Crystal	Space group	Case	Theory	Remark	Result	observed
lutetium cobalt silicide (LuCoSi)	Pnma	-	r2SCAN	-	enthalpy of formation -0.71 eV per atom	-
zinc scandium gallium oxide (ZnScGaO4)	P2/m	-	HSE06	-	calculated Eg 4.25 eV	-
Y6Ge2SiS14	P3	-	r2SCAN	-	bulk elastic modulus 67 GPa	-
Ca5Y2O8	Immm	-	r2SCAN	-	rigidity modulus 73 GPa; Young's modulus E 179 GPa	-
bismuth ruthenium oxide (BiRuO5)	P1	-	r²SCAN+rVV10	-	enthalpy of formation -0.92 eV per atom	-
zirconium lead carbide (Zr3Pb2C2)	R-3m	-	PBEsol	-	enthalpy of formation -0.65 eV per atom	-
VO2F	P212121	(120) surface	r²SCAN+rVV10	-	γ_surf 0.34 J/m²	-
cesium scandium sulfide (Cs3Sc7S12)	P31m	-	r²SCAN+rVV10	-	enthalpy of formation -2.09 eV per atom	-
β-Hg2MoO4	P21/c	-	r²SCAN+rVV10	-	average volume per atom 17.4 Å³ per atom	-
Ba2Ca3N6Si2	C2/m	-	DD-r²SCANH with spin-orbit coupling	-	smallest vertical gap relative to the band gap Eg, both from DD-r2SCANH 0.15 eV	-
beryllium platinum bromide (BePtBr6)	P-1	(110) surface plane	r2SCAN	-	γ_surf 0.05 J/m²	-
LaTa8C8	Cmmm	-	r2SCAN	the magnetic order is undecided	largest site-resolved magnetic moment 0.10 Bohr magnetons; net magnetization 0.04 T; magnitude of the spin polarisation of the Fermi-level density of states 4 %	-
lutetium sulfide (Lu2S3)	Pnma	-	HSE06	-	calculated minimum direct band gap 1.42 eV; bandgap calculated with spin–orbit coupling (SOC) 1.40 eV	Lu2S3 (R-3c): band gap 3.44 eV (295 K, optical absorption edge)
B2 TiRu	Pm-3m	-	r2SCAN	-	average volume per atom 14.4 Å³ per atom	volume 14.47 Å³/atom (diffraction)
Nb4FeGa	P4/mcc	(111) surface	r2SCAN	-	work function Φ 4.07 eV	-
barium scandium tin oxide (Ba2Sc3Sn2O2)	I4/mmm	-	r2SCAN	the magnetic order is undecided	largest site-resolved magnetic moment 0.34 Bohr magnetons; net magnetization 0.06 T; magnitude of the spin polarisation of the Fermi-level density of states 76 %; min(E_non-FM) − EFM 1 meV per magnetic atom	-
O63TeW16Zr8	R3	-	r2SCAN	-	average volume per atom 17.8 Å³ per atom	-
FMg10N13P4	Cm	-	r²SCAN+rVV10	-	rigidity modulus 82 GPa; Young's modulus E 207 GPa	-
Sr2Ga3Ge	Fmmm	(111) surface	r2SCAN	-	work function Φ 3.50 eV	-
alpha-MoSi2	-	-	r2SCAN	-	density ρ 6.30 g/cm3; energy above the convex hull of competing phases -149 meV per atom; E_coh per atom 5.46 eV per atom; N(EF) 0.07 per eV per atom	density 6.2 g/cm³ (pore-free)
lead cadmium iodide (PbCdI4)	Pnma	-	r²SCAN+rVV10	-	enthalpy of formation -0.68 eV per atom	-
Sr-In compound Sr3In	Pnma	-	r2SCAN	-	density ρ 3.49 g/cm3; energy above the convex hull of competing phases 21 meV per atom; E_coh per atom 2.27 eV per atom; N(EF) 0.33 per eV per atom	-
Ta-W-Mo compound TaW2Mo	Immm	-	r2SCAN	-	magnetic moment 0.00 μB per atom	-
magnesium aluminum telluride (MgAl2Te4)	P6_3mc	-	HSE06	-	calculated Eg 1.37 eV	-